DFT results

compound  space group  system  theory  remark  electron affinity [eV]  expt.
BN  P-6m2, #187  sheet, 1-layer  rev-vdW-DF2  -  1.6  BN (cubic, F-43m): electron affinity = -0.3 eV
Ga2Al2SbAs3  R3m  (11-20) surface, 10.4 Å film  r2SCAN  -  4.2  -
Co2SbAsS2  P21  (001) surface, 17.2 Å film  PBE  -  4.5  -
TaNbO5  Pmn21  (100) surface, 9.6 Å film  PBE  -  4.0  -
AsGa3Sb2  Imm2, #44  (0 1 0) facet, 19.3 Å thick film  PBEsol+D3(BJ)  -  4.3  -
BSb  F-43m  (110) surface, 3.7 Å film  r2SCAN  -  4.1  -
CoIn2Na3O6  C2/m, #12  (0 1 0) facet, 4.7 Å thick film  HSE06  -  2.9  -
alpha-GeSe  Pnma  sheet, 5 layers  HSE06  -  3.6  GeSe (Pnma): electron affinity = 4.27 eV (ionisation energy less the band gap)
O2W  P63/mmc, #194  sheet, thickness of 2 layers  rev-vdW-DF2  -  5.3  -
AlGaInP3  P3m1, #156  (11-20) facet, 7.9 Å thick film  PBEsol+D3(BJ)  -  4.2  -
zincblende CSi  -  (1 1 0) facet, 15.4 Å film with H-terminated surfaces  PBEsol  -  3.5  -
orthorhombic MgN2Si  Pna21, #33  (1 0 0) facet, 13.2 Å thick film  PBE  -  2.5  -
SnSSe  Cm  sheet, 2 layers  rev-vdW-DF2  doubtful  5.5  -
AsGa2N  R3m, #160  (11-20) facet, 5.4 Å thick film  PBEsol  -  4.6  -
Al2As3Ga  Imm2, #44  (0 1 0) facet, 18.3 Å thick film  r2SCAN  -  4.1  -
KLi2PS4  I-42m  (100) surface, 9.8 Å film  PBEsol  -  3.1  -
Na3As-type Na3Sb  -  (10-10) facet, 4.6 Å thick film  PBE  -  2.4  Na3Sb (hexagonal, P63/mmc): electron affinity = 2.5 eV (n-type photocathode)
M'-O4TaY  P2/c, #13  (0 1 0) facet, 11.1 Å thick film  PBE  -  3.4  -
MgCdSe2  P3m1  (11-20) surface, 4.3 Å film  HSE06@PBE  -  3.4  -
beta-Cl4Th  -  (1 1 0) facet, 14.9 Å thick film  r²SCAN+rVV10  -  4.4  -
As4Br3P3  -  sheet  optB86b-vdW  doubtful  4.7  -
rhombohedral GeTe  -  (11-20) facet, 4.2 Å thick film  PBEsol  -  4.1  GeTe (R3m): electron affinity = 4.2 eV (2e+20 carriers per cm³, from Al-Al2O3-GeTe junction, tunnelling)
α-Bi2O3  P21/c  (100) surface, 10.8 Å film  r²SCAN+rVV10  -  1.9  -
S4SnTi  Imma, #74  (1 1 0) facet, 5.0 Å thick film  HSE06  -  5.0  -
Pb2SSe  R-3m, #166  (10-10) facet, 6.1 Å thick film  r2SCAN  -  4.2  -
Bi2S3Sb2Te3  -  sheet  PBE  doubtful  5.1  -
As3GaIn2  -  (11-20) film, thickness ≈ 11 Å, indexed as {110} in the underlying cubic cell, Sb substituted for the outermost As  r²SCAN+D4  -  4.0  -
In4Te2SeS  Pm  sheet, 2 layers  PBE+D3(BJ)  doubtful  4.3  -
B2 IK  -  (1 1 0) facet, 6.1 Å thick film  PBE  -  2.0  IK (Fm-3m): electron affinity = 1.1 eV
Cl6ScY  R3, #146  sheet, 1-layer  LDA  -  4.4  -
orthorhombic CsPbBr3  Pnma  (010) surface, 4.5 Å film  revTPSS  -  2.3  -
Al2O7Si2  C2/c, #15  (0 0 1) facet, 8.8 Å thick film  PBE  -  2.1  -